Calculations on skutterudite CoP3 with HSEsol yield a formation energy of -0.6 eV/atom. In experiments on it, the formation enthalpy is -65 kcal/mol (298 K).

Calculations on hexagonal Be3Al2Si6O18 (space group P6/mcc, No. 192) with PBE+D3 yield a formation energy of -2.8 eV/atom. Experiment gives it a formation enthalpy of -9007 kJ/mol (beryl, 298 K).

With PET-OMATPES (a learned potential that was trained on r2SCAN), at its own relaxed structure and not DFT's, we obtain for tetragonal PdSn2 (space group I4_1/acd, No. 142) a formation energy of -0.3 eV/atom. As measured, it has a formation enthalpy of -150 kJ/mol (at 300 K, by direct drop calorimetry).

Calculations on orthorhombic Mg10Si3O14(OH)4 (space group Pnn2, No. 34) with BLYP yield a formation energy of -2.6 eV/atom. Measurements on Mg10Si3O14(OH)4 (superhydrous B, Pnnm) find a formation enthalpy of -9328 kJ/mol (298 K, drop-solution calorimetry).

With B3LYP, we obtain for GdN (space group Fm-3m) a formation energy of -1.7 eV/atom. As measured, it has a formation enthalpy of -331 kJ/mol, or -1.72 eV/atom (rock salt).

With SCAN, we obtain for NaCeP2Se6 (space group P21/c) a formation energy of -0.9 eV/atom.

Calculations on B11 ZrAg with PET-OMATPES (a learned potential that was trained on r2SCAN), at its own relaxed structure and not DFT's yield a formation energy of -0.1 eV/atom.

With BEEF-vdW, we obtain for orthorhombic LaRh (space group Cmcm, No. 63) a formation energy of -0.8 eV/atom. When it is measured, the formation enthalpy is -113 kJ/mol (298 K, high temperature calorimetry).

Calculations on orthorhombic SiP with PBE+D3 yield a formation energy of -0.1 eV/atom. As measured, it has a formation enthalpy of -61.9 kJ/mol (298 K).

Calculations on orthorhombic CsSmGeSe4 (space group P2_12_12_1, No. 19) with rev-vdW-DF2 yield a formation energy of -1.2 eV/atom.

Calculations on NiAs-type PtSn with DFT-PBEsol yield a formation energy of -0.6 eV/atom. When it is measured, the formation enthalpy is -117 kJ/mol, or -0.607 eV/atom (NiAs type, 298 K).

Calculations on trigonal Mn2ZnAs2 (space group P-3m1, No. 164) with SCAN yield a formation energy of -0.2 eV/atom.

Calculations on BaNiF4 (space group Cmc21) with DFT-r2SCAN yield a formation energy of -3.2 eV/atom.

With OFR2, we obtain for B3 BeS a formation energy of -1.1 eV/atom. In the lab, BeS (F-43m) shows a formation enthalpy of -233 kJ/mol (298 K, thermochemical tables).

With DFT-PBE, we obtain for 3R-ZrCl2 a formation energy of -1.7 eV/atom. As measured, ZrCl2 (phase not stated) has a formation enthalpy of -120 kcal/mol, or -1.73 eV/atom (single crystal, 298.15 K).

Calculations on rhombohedral PrAlO3 with revPBE yield a formation energy of -3.0 eV/atom.